DFT (LDA) gives Co8SiGe3 [Imm2] (under 4 GPa) an atomic volume of 11 A^3/atom.
DFT-r2SCAN gives Cd5Hg2SeTe6 [Imm2] (+3% biaxial strain in the (001) plane) an atomic volume of 35 A^3/atom.
DFT-PBE gives the cesium lead tin selenide Cs4PbSnSe6 [Cm] ((001) biaxial strain, ε = +1%) an atomic volume of 44 A^3/atom.
CHGNet 0.3.0+D3(BJ) (machine-learned potential) predicts that HfZrS2TeSe [Pm] ((001) biaxial strain, ε = -1.2%) has an atomic volume of 24 A^3/atom.
PBE+U gives the magnesium copper nickel fluoride MgCuNiF6 [P-31c] an atomic volume of 11 A^3/atom.
PET-OMAD-S (machine-learned potential) predicts that Pt3Zn3In2 intermetallic [Pmm2] has an atomic volume of 16 A^3/atom.
PET-OMat-S (machine-learned potential) gives the hafnium molybdenum niobium oxide Hf2MoNbO8 [Amm2] an atomic volume of 11 A^3/atom.
PET-OMat-S (machine-learned potential) predicts that InGaN2 [R3m] (+1.5% biaxial strain in the (0001) plane) has an atomic volume of 14 A^3/atom.
EAM (force field) gives ZrTa intermetallic [P-3m1] (remark: doubtful: it relaxed to a cell whose proportions differ from the given one's by over 8%) an atomic volume of 21 A^3/atom.
DFT-PBEsol gives the magnesium cadmium selenide MgCdSe2 [P3m1] an atomic volume of 27 A^3/atom.
PBE+D3(BJ) predicts that ZnGeN2 [R3m] has an atomic volume of 12 A^3/atom. When ZnGeN2 (Pna21) is measured, the volume is 11.40 Å³/atom (diffraction).
DFT-PBEsol gives Sc2AlInN4 [Cmmm] an atomic volume of 11 A^3/atom.
GFN1-xTB (tight binding) gives Ge3Si5 [P3m1] (-2% biaxial strain in the (0001) plane) an atomic volume of 22 A^3/atom.
DFT (LDA) predicts that the potassium mercury fluoride K2HgF4 [I4/mmm] has an atomic volume of 18 A^3/atom.
DFT-r2SCAN predicts that TiTa [R-3m] has an atomic volume of 18 A^3/atom.
DFT-r2SCAN predicts that Zn2SiGeP4 [Pc] has an atomic volume of 19 A^3/atom.
DFT-PBEsol gives Sc3AlN4 [Cm] (remark: doubtful: it relaxed to a cell whose proportions differ from the given one's by over 8%) an atomic volume of 12 A^3/atom.
SevenNet-l3i5+D3(BJ) (machine-learned potential) predicts that BiSbTe2 [P3m1] ((0001) biaxial strain, ε = -1.2%) has an atomic volume of 32 A^3/atom.
DFT-PBE gives TiCoSi [P-62m] (-0.5% biaxial strain in the (0001) plane) an atomic volume of 13 A^3/atom.
SevenNet-0 (machine-learned potential) predicts that Sn2GeSi3N8 [Pm] (-2.4% strain applied along the [001] axis) has an atomic volume of 13 A^3/atom.
DFT-PBE gives the tantalum niobium vanadium oxide TaNb2VO10 [Pm] an atomic volume of 14 A^3/atom.
DFT (LDA) gives the nickel aluminum arsenide Ni2AlAs [Pmn2_1] ((001) biaxial strain, ε = -0.8%) an atomic volume of 13 A^3/atom.
DFT-PBE gives SiTi [Fm-3m] an atomic volume of 17 A^3/atom.
GFN1-xTB (tight binding) gives the tin germanide SnGe7 [P-43m] an atomic volume of 25 A^3/atom.
DFT-PBEsol predicts that L12 YTl3 has an atomic volume of 25 A^3/atom. As measured, it has a volume of 25.63 Å³/atom (diffraction).
DFT (LDA) gives the gallium aluminum nitride Ga2AlN3 [P3m1] an atomic volume of 11 A^3/atom.
SevenNet-l3i5 (machine-learned potential) predicts that the sodium silver fluoride Na3Ag2F5 [I4/mmm] has an atomic volume of 14 A^3/atom.
MACE-MPA-0 (machine-learned potential) gives Mg2SiO4 [I4/mmm] an atomic volume of 9 A^3/atom. Experimentally, Mg2SiO4 (Pnma) has a volume of 10.37 Å³/atom (295 K, diffraction).
DFT (LDA) gives SiSn [Pmma] ((001) biaxial strain, ε = -0.8%) an atomic volume of 25 A^3/atom.
MACE-MPA-0+D3(BJ) (machine-learned potential) gives In3GaAlAs5 [R3m] an atomic volume of 26 A^3/atom.
DFT-PBEsol gives Ti2CN [P4/mmm] (+1% biaxial strain in the (001) plane) an atomic volume of 10 A^3/atom.
DFT-r2SCAN gives the gold indium tin antimonide AuIn2Sn2Sb [R3m] ((0001) biaxial strain, ε = +1.2%) an atomic volume of 28 A^3/atom.